Computed values

| formula | space group | system | theory | atomic volume [Å³/atom] | experiment |
|---|---|---|---|---|---|
| AgMg2GaS4 | I-42m | - | SevenNet-0 (machine-learned potential) | 23 | - |
| SrO | P6_3mc, hexagonal | - | r2SCAN+D3(BJ)-ATM | 22 | SrO (Fm-3m): volume = 17.18 Å³/atom (diffraction) |
| Li2CdGeSe2Te2 | Fmm2 | +2% biaxial strain in the (010) plane | PET-OMat-S+D3(BJ) (machine-learned potential) | 27 | - |
| Ag5BrI4 | I4/mmm, tetragonal | (110)-plane biaxial strain: +1% | r2SCAN+D4 | 28 | - |
| MgZn4O5 | I4/mmm | -0.75% biaxial strain in the (100) plane | PBEsol | 10 | - |
| Pb3Zn2SeSTe3 | Cm, monoclinic | - | HSE06 | 33 | - |
| As4Se3SCl4 | Cm | - | r2SCAN+D3(BJ) | 25 | - |
| Zn2SSe | P-4m2, tetragonal | at p = 3 GPa | HSE06 | 21 | - |
| α-PbO2 | Pbcn | -1% uniaxial strain along [100] | SCAN | 14 | unstrained PbO2 (Pbcn): volume = 13.49 Å³/atom (diffraction) |
| AlBAs2 | P-4m2, tetragonal | - | r²SCAN | 18 | - |
| Ti3VSi4 | Pmmm, orthorhombic | - | r²SCAN | 14 | - |
| HgZn3OTe3 | R3m, rhombohedral | - | HSE06 | 26 | - |
| Ba2ScO3F | P4/nmm | - | HSE06 | 17 | - |
| NaCuS | P6_3/mmc, hexagonal | - | PBEsol | 18 | - |
| Au2AgZn | P4/mmm | - | PET-MAD-S 1.6 (machine-learned potential) | 17 | - |
| Al2AsSb | P-4m2, tetragonal | - | PET-OMAD-S (machine-learned potential) | 26 | - |
| Sc2Ni3Rh3B4 | Cmmm, orthorhombic | - | r2SCAN-L | 12 | - |
| KHBr2 | R-3m, rhombohedral | - | r2SCAN+D3(BJ) | 35 | - |
| Co3NiFe4 | Im-3m, cubic | - | MACE-MPA-0 (machine-learned potential) | 12 | - |
| V2Pd | P4/nmm | - | PET-OMAD-S (machine-learned potential) | 14 | - |
| TaNb3AsBi3 | Pmm2 | -1.2% uniaxial strain along [010] | optPBE-vdW | 22 | - |
| Cd3HgSb4As4 | R3m | +3% biaxial strain in the (0001) plane | r2SCAN+D3(BJ)+SOC | 26 | - |
| CaPtSn | P4/nmm | - | r²SCAN | 24 | - |
| Mg2NbRh4In | P4/mmm, tetragonal | - | PET-OMat-S (machine-learned potential) | 16 | - |